DFT results

Q: What does rSCAN give for tetragonal In1 Sr2 (I4/mmm)?
A: The average volume per atom is 41 Å³/atom.

Task: estimate the r2SCAN result for cubic Ga4 Mn1 (Im-3m).
Answer: total magnetic moment per atom 0.0 Bohr magnetons per atom

Task: estimate the HSE06 result for K2Sn2PSb (P3m1).
Answer: average volume per atom 33 Å³/atom

Task: estimate the HSE06 result for orthorhombic Ag1 Sn2 Te3 (Immm) (uniaxial strain ∥ [010]: +3%) (remark: without LO-TO splitting).
Answer: top zone-centre optical mode 120 cm-1

Task: estimate the LDA result for monoclinic Al1 In1 S2 (C2/c).
Answer: average volume per atom 22 Å³/atom

Task: estimate the LDA result for Co7Al (Fm-3m).
Answer: near-Fermi-level density of states (DOS, window half-width ≈ 0.2 eV) 1.473 states/eV per atom, spin polarization P close to the Fermi level -57.07 % and maximum local spin moment 1.415 μ_B

Q: What does r2SCAN+SOC give for trigonal N4 Ti1 V2 W1 (P3m1) (keeping the TiTa2WN4 lattice)?
A: The computed band gap E_g is 0.0 eV.

Task: estimate the PBEsol result for tetragonal Lu2 Mg1 O1 Y1 (P4/mmm).
Answer: room-temperature resistivity 30 μΩ·cm

Task: estimate the r2SCAN+D3(BJ)-ATM result for tetragonal Cs1 O4 Os1 Rb1 (I-4) (remark: doubtful: it includes the strain energy of another functional's geometry).
Answer: formation energy per atom -1.5 eV/atom

Q: What does EAM (force field) give for Al5Ni (P4/mmm)?
A: The average volume per atom is 16 Å³/atom.

Q: What does r2SCAN give for orthorhombic Ag1 Lu1 Se3 Sr1 (Cmcm)?
A: The low-frequency dielectric constant is 18.

Q: What does TM give for InAlPSb (Pm) (remark: doubtful)?
A: The m_h* (harmonic average over directions) is 0.378 m₀.

Task: estimate the r2SCAN+rVV10 result for monoclinic Te4 Ti1 Zr1 (P2/m) (uniaxial strain ∥ [001]: -3%).
Answer: energy relative to the unstrained structure 6.689 meV atom⁻¹ and uniaxial tensile stress (negative in compression) -2.446 GPa

Q: What does HSE06 give for Ti4CSb2P (P-3m1)?
A: The formation energy per atom is -0.8 eV/atom.

Q: What does PET-OMAD-S (machine-learned potential) give for monoclinic Al1 N3 Sc2 (P21/m)?
A: The arithmetic mean of the Voigt and Reuss shear moduli is 152.8 GPa, the Hill-averaged Young's modulus is 370.6 GPa, the Hill-averaged Poisson ratio is 0.213, the polycrystalline longitudinal sound velocity is 9.865 km s⁻¹, the polycrystalline shear wave velocity is 5.960 km s⁻¹ and the Debye characteristic temperature from elastic data is 903.8 K.

Task: estimate the PBEsol result for rhombohedral O12 Sc6 W1 (R-3) (shear strain of +5.4% between the [1-100] and [0001] directions) (remark: without LO-TO splitting).
Answer: top zone-centre optical mode 827 cm-1

Q: What does r2SCAN give for rhombohedral Ag2 Cl6 Zr1 (R-3)?
A: The lattice constant a is 6.682 Å, the cell length c is 17.72 Å, the D_calc is 3.778 g/cc and the mean NN distance is 2.511 Å.

As measured, O2 Sr1 Zn1 (Pnma) has a band gap of 3.95 eV (nanostructure, optical absorption edge).
Q: What does HSE06 give for rhombohedral O2 Sr1 Zn1 (R-3m) (under biaxial strain of +2% in the (10-10) plane, other dimensions fixed)?
A: The computed band gap E_g is 3.7 eV.

Task: estimate the PET-OMAD-S (machine-learned potential) result for rhombohedral Al5 Ga1 N5 Sb1 (R3).
Answer: incompressibility 139 GPa

Task: estimate the rVV10 result for PbCl4 (C2/c) (at 3 GPa).
Answer: lowest Γ-point phonon frequency excluding acoustic modes (imaginary reported as negative) 38.08 cm-1

Task: estimate the r2SCAN result for Al2GeS (I-42d).
Answer: D_calc 3.009 g/cc, mean NN distance 2.420 Å, lattice constant a 5.563 Å, cell length c 11.32 Å and mean distance d_avg of the 4 nearest atoms from the Al site 2.423 Å

Task: estimate the LDA result for orthorhombic Ge1 Pd4 Si1 (Imma).
Answer: computed band gap E_g 0.0 eV

Q: What does PBEsol give for InGa2Al3As4Sb2 (Cm) (+1.5% uniaxial strain along [100])?
A: The energy relative to the unstrained structure is 1.528 meV atom⁻¹ and the uniaxial tensile stress (negative in compression) is 1.279 GPa.

Task: estimate the rev-vdW-DF2 result for monoclinic As1 I4 La4 P1 (C2/m).
Answer: average volume per atom 36 Å³/atom